According to SCAN, CaNb2O6 (Pbcn) has a volume of 12.4 Å³ per atom. Experiment gives it a volume of 12.41 Å³/atom (diffraction).

At the revTPSS level, CaMg2Bi2 (P-3m1) shows a volume of 30.0 Å³ per atom. Measurements on it find a volume of 29.76 Å³/atom (diffraction).

At the B3LYP level, hexagonal perovskite Ba3MgSb2O9 shows a volume of 14.8 Å³ per atom. In the lab, Ba3MgSb2O9 (P63/mmc) shows a volume of 14.21 Å³/atom (diffraction).

According to LAK, Li2PbGeS4 (I-42m) has a volume of 22.0 Å³ per atom.

At the GGA-PBEsol level, double perovskite Ca3WO6 shows a volume of 12.7 Å³ per atom. In the lab, Ca3WO6 (P21/c) shows a volume of 12.91 Å³/atom (diffraction).

At the GGA-PBE level, Ca10Ge16B6O51 (Pba2) shows a volume of 11.8 Å³ per atom.

According to r²SCAN0, A7 Sb has a volume of 31.5 Å³ per atom. In experiments on it, the volume is 29.99 Å³/atom (78 K, diffraction).

According to vdW-DF-cx, ScPd (Pm-3m) has a volume of 17.5 Å³ per atom. Measurements on it find a volume of 17.69 Å³/atom (diffraction).

At the HSE06+D3 level, ilmenite-type CoTiO3 (remark: D3 may have made this false) shows a volume of 10.0 Å³ per atom. Measurements on CoTiO3 (R-3) find a volume of 10.27 Å³/atom (diffraction).

According to PBE0, Zn2Mo3O8 (P6_3mc) has a volume of 10.9 Å³ per atom. Experimentally, Zn2Mo3O8 (P63mc) has a volume of 10.94 Å³/atom (diffraction).

According to rVV10, phenakite-type Li2BeF4 has a volume of 10.9 Å³ per atom. When Li2BeF4 (R-3) is measured, the volume is 10.82 Å³/atom (diffraction).

At the r²SCAN+D3 level, AgIO3 (Pca21) shows a volume of 15.2 Å³ per atom. Measurements on AgIO3 (Pca21) find a volume of 15.94 Å³/atom (diffraction).